We ran DFT (LDA) on the (11-20) surface of LiMoC2 in R-3m (7.7 Å film) and found that its work function is 5.0 eV.

We ran DFT-PBE on NbN in I4_1md and found that its cell volume per atom is 11 Å3/atom. In the lab, NbN (Fm-3m) shows a volume of 10.47 Å³/atom (diffraction).

We ran WC on the (001) surface of HfZrO4 in P2_1 (5.2 Å film) and found that its IP is 4.4 eV.

When the (11-20) surface of ZrTiN2 in R-3m (6.2 Å film) is calculated with DFT-PBEsol, the work function is 3.0 eV.

When a 2D sheet of 3R-MoSe2 in R3m (5 layers) is calculated with PBE+D3(BJ), the average distance from each atom to its closest neighbor is 2.529 Å, the geometric thickness (center to center of the outermost atoms) is 28.73 Å and the avg. interlayer spacing is 6.344 Å.

When a neutral C-on-Si antisite (3-fold site) in Si2CGe in P3m1 (36-atom cell, from the pure elements) is calculated with PET-OMAD-S (machine-learned potential), the E_form is 4.6 eV.

When Co3Au in Pm-3m is calculated with DFT-PBE, the net magnetization is 1.3 μ_B/atom.

We ran DFT-PBEsol on Cd in Cmcm and found that its cell length a is 2.953 Å, its cell length b is 5.132 Å, its c-axis length is 5.543 Å, its density is 8.887 g/cc, its average distance from each atom to its closest neighbor is 2.953 Å and its mean separation ⟨d⟩ between cadmium and its 12 closest neighbors is 3.107 Å. Experiment gives Cd (γ) a density of 8650 kg/m³.